Computed values

[GFN1-xTB (tight binding)] zinc-blende SiGe (space group F-43m): calculated Eg (direct) = 1.856 eV
[SCAN] double perovskite Cs2AgAsCl6, under uniaxial strain of +2.4% in the [001] direction, other dimensions fixed: calculated Eg (direct) = 2.529 eV
[r²SCAN] Ga2AlP3 (space group Cmc21), Cmc21 order with 44% unlike pairs: calculated Eg (direct) = 2.070 eV
[GGA-PBE] ordered Hg0.5Mg0.5Se (space group P3m1, #156), 1 GPa: calculated Eg (direct) = 0.377 eV
[MS2] ordered ZnS0.5Se0.5 (space group R3m, #160): calculated Eg (direct) = 1.997 eV
[LDA] 10H-zinc monosulfide (space group P63mc, #186), -2.4% [0001] uniaxial strain: calculated Eg (direct) = 2.022 eV [lab value: unstrained ZnS (sphalerite, F-43m): band gap = 3.67 eV]
[GLLB-SC] β-Ga2O3 (space group C2/m): calculated Eg (direct) = 4.559 eV [lab value: smallest direct gap = 4.9 eV (β, ARPES)]
[r²SCAN] ordered In0.25Ga0.25Al0.5Sb (space group P-42m, #111): calculated Eg (direct) = 0.678 eV
[HSE06] ordered Sc0.5Al1.5BN3 (space group P1, #1): calculated Eg (direct) = 4.017 eV
[HSEsol] tetragonal barium metatitanate: calculated Eg (direct) = 3.562 eV [lab value: smallest direct gap = 3.05 eV (tetragonal, single crystal, 298 K, from k^2 extrapolation, optical absorption edge)]
[PBE+D3] SiS2-type beryllium diiodide: calculated Eg (direct) = 4.003 eV
[HSE06@PBE] ordered Ge0.375Si0.625 (space group Cm, #8): calculated Eg (direct) = 1.418 eV
[r²SCAN] Hf3Si3N8 (space group P-6, #174): calculated Eg (direct) = 2.812 eV
[r²SCAN] K2TaNbO6 (space group P4/mmm): calculated Eg (direct) = 2.291 eV
[mBJ] MgTe3 (space group P-421m, #113), (001) biaxial strain, ε = -3%: calculated Eg (direct) = 1.136 eV
[HSE06@PBE] rock-salt sodium bromide: calculated Eg (direct) = 5.321 eV [lab value: band gap = 7.5 eV (NaCl structure, approximate value)]
[GW (G₀W₀@PBEsol)] 2H-CuGaO2 (space group P63/mmc), +1.6% biaxial strain in the (0001) plane, other dimensions held: calculated Eg (direct) = 2.487 eV [lab value: unstrained CuGaO2 (Pna21): band gap = 1.47 eV (powder, diffuse reflectance absorption edge)]
[PBE+D3(BJ)] ordered MoSSe0.25Te0.75 (space group Cm, #8), (100)-plane biaxial strain: +1.6%, cell clamped out of plane: calculated Eg (direct) = 0.381 eV
[GGA-PBEsol] ordered GeS0.5Se0.5, atomically thin sheet, with the lattice vectors of Sn2SSe: calculated Eg (direct) = 1.459 eV
[HSE06] CaPbW2O8 (space group I-4), at 15 GPa: calculated Eg (direct) = 3.565 eV
[HSE06] MoSeTe, atomically thin sheet: calculated Eg (direct) = 1.756 eV
[B3LYP] Cd2AsI (space group P3m1, #156): calculated Eg (direct) = 0.857 eV
[PBE0@PBE] Mg3Cd3SeTe5 (space group P3m1, #156): calculated Eg (direct) = 2.120 eV
[HSEsol] Na3CuI4 (space group P-43m, #215): calculated Eg (direct) = 3.544 eV